First-principles data

When Ga2AlPAs2 (space group I-4m2) is calculated with HSE06@PBE, the calculated VBM–CBM gap is 2.10 eV.
We ran PBE on Pb$_{4}$TeSe$_{3}$ (space group #221) (remark: doubtful: the gap is so narrow that the bands may be crossed or inverted) and found that its calculated VBM–CBM gap is 0.11 eV.
When rocksalt MgS is calculated with GW (G0W0 from PBE), the calculated VBM–CBM gap is 4.28 eV.
We ran GW (G0W0 from PBE) on rocksalt SrO (space group #225) (at a pressure of 6 GPa) and found that its calculated VBM–CBM gap is 4.90 eV. Experimentally, SrO (Fm-3m) at ambient pressure has a band gap of 5.7 eV.